crystal & symmetry & case & measured & theory & remark & result \\
\hline
tetragonal AgAuB2S4 & I-4, No. 82 & - & - & PET-MAD-S 1.6 (machine-learned potential) & without LO-TO splitting & highest zone-center phonon 629 cm⁻¹ \\
TaTcIrIn & P4$_2$/mmc, no. 131 & - & - & PET-OMAD-S (machine-learned potential) & - & formation energy -0.18 eV per atom \\
Li$_2$CaZrAs$_4$ & P4mm, no. 99 & - & - & LAK & - & volume 19.6 Å³ per atom \\
Mg$_2$VO$_3$ & Immm, no. 71 & uniaxial [010] strain of +2% & - & HSE & - & volume 9.6 Å³ per atom \\
Ge$_2$Te$_3$ & P$\bar{3}$1m, no. 162 & uniaxial [0001] strain of +1.5% & - & TASK & - & calculated band gap 0.00 eV \\
BeCu$_2$PbSe$_4$ & Ama2, no. 40 & - & - & PBEsol+D3(BJ) & - & calculated band gap 0.00 eV \\
RuIn$_3$ & P4$_2$/mnm, no. 136 & - & - & r²SCAN & - & shear modulus (Hill average) 53.66 GPa; Young's modulus (Hill average) 135.3 GPa; elastic constant C11 165.5 GPa; elastic constant C12 63.78 GPa; elastic constant C13 69.06 GPa \\
V2GaC & P63/mmc & +2% biaxial strain in the (0001) plane & - & TASK & - & density of states within about 0.2 eV of the Fermi level 0.560 states/eV per atom \\
Co$_4$ZnGa$_3$ & P4/mmm, no. 123 & - & - & HSE & - & lowest optical phonon at the zone centre (negative if imaginary) 103.6 cm⁻¹ \\
Au$_4$Sn$_2$BiSb & I$\bar{4}$m2, no. 119 & - & - & SevenNet-0 (machine-learned potential) & - & formation energy -0.05 eV per atom \\
V$_2$MoO$_8$ & C2/m, no. 12 & at 2 gigapascals & - & HSE & - & calculated smallest direct gap 1.865 eV \\
YFe$_2$ & Fd$\bar{3}$m, no. 227 & - & - & GGA-PBEsol & without LO-TO splitting & highest zone-center phonon 263 cm⁻¹ \\
PtAgCuAl & Pmmm & - & - & HSE & doubtful: it includes the strain energy of another functional's geometry & formation energy -0.43 eV per atom \\
Ti$_3$MoC$_4$ & R$\bar{3}$m, no. 166 & - & - & GGA-PBEsol & - & formation energy -0.73 eV per atom \\
Ga$_8$N$_2$AsP$_3$Sb$_2$ & C2, no. 5 & - & - & HSE & - & onset of strong absorption (10 per μm) 2.509 eV; reflectance at 589 nm 34.11 %; refractive index at 589 nm 3.801; extinction coefficient at 589 nm 0.160; refractive index at 193 nm 1.903; extinction coefficient at 193 nm 2.554 \\
Sr$_2$PbS$_3$ & Immm, no. 71 & - & - & GGA-PBEsol & - & electron effective mass 0.26 electron masses \\
BaSbSe$_2$F & P2$_1$/c, no. 14 & - & - & HSE06+D3(BJ) & - & calculated smallest direct gap 2.091 eV \\
Ca$_2$GdIr & Cmcm, no. 63 & - & - & HSE03 & - & volume 30.1 Å³ per atom \\
CsCuBr$_3$ & I4/mmm, no. 139 & +2.4% uniaxial deformation along [001], cell otherwise fixed & unstrained CsCuBr3 (orthorhombic, face-sharing octahedral dimers, C2221): band gap 1.8 eV (powder, 300 K, diffuse reflectance UV-Vis) & HSE & - & calculated band gap 0.76 eV \\
Cu4PbSiS4Se2 & Cm & -3.6% biaxial strain in the (001) plane, other dimensions held & - & HSE & doubtful & calculated smallest direct gap 0.216 eV \\
CaAg$_2$Ga$_3$ & P6/mmm, no. 191 & lattice parameters set to SrAg$_2$Ga$_3$ values & - & GGA-PBEsol & - & density of states within about 0.2 eV of the Fermi level 0.292 states/eV per atom \\
Ge$_5$STe$_4$ & R$\bar{3}$m, no. 166 & - & - & r²SCAN & doubtful: the gap is so narrow that the bands may be crossed or inverted & calculated band gap 0.12 eV \\
β-CuCNS & P6$_3$mc, no. 186 & uniaxial [11$\bar{2}$0] strain of -4.5% & unstrained CuCNS (Pbca): volume 16.53 Å³/atom (diffraction) & GGA-PBEsol & - & volume 16.3 Å³ per atom \\
Ga$_5$BP$_4$Sb$_2$ & Pmm2, no. 25 & - & - & GGA-PBEsol & - & formation energy -0.12 eV per atom \\
MnFeNi4Ga2 & P4/mmm & - & - & HSE & - & density of states within about 0.2 eV of the Fermi level 0.167 states/eV per atom; spin polarisation near the Fermi level 50.90 %; largest spin moment on one atom 3.905 μB \\
La2ScO2 & I4/mmm & - & - & MACE-MPA-0 (machine-learned potential) & doubtful: it relaxed to a cell whose proportions differ from the given one's by over 8% & shear modulus (Hill average) 12.55 GPa; Young's modulus (Hill average) 33.73 GPa; elastic constant C11 73.71 GPa; elastic constant C12 24.10 GPa; elastic constant C13 21.71 GPa; elastic constant C33 48.45 GPa \\
tetragonal U$_3$Si & - & ε$_{biax}$ = +2.4% in the (100) plane & - & PET-MAD-S 1.6 (machine-learned potential) & - & energy relative to the unstrained cell 16.57 meV/atom; mean in-plane stress, positive in tension 5.568 GPa \\
Cd$_3$Sn$_4$S$_3$Se$_4$ & R3m, no. 160 & - & - & MACE-MPA-0 (machine-learned potential) & - & volume 24.7 Å³ per atom \\
Mg$_3$Zn$_4$Te$_7$ & Cm, no. 8 & - & - & r²SCAN & - & formation energy -0.76 eV per atom \\
FrAgCu2S2 & C2/m & C2/m order with 67% unlike pairs & - & r²SCAN & - & volume 29.6 Å³ per atom \\
Ba$_2$SrV$_2$O$_8$ & R$\bar{3}$m, no. 166 & - & - & HSE & - & electron effective mass 1.71 electron masses \\
BaIn$_4$As$_2$ & C2/m, no. 12 & - & - & PET-OMat-S (machine-learned potential) & - & formation energy -0.27 eV per atom \\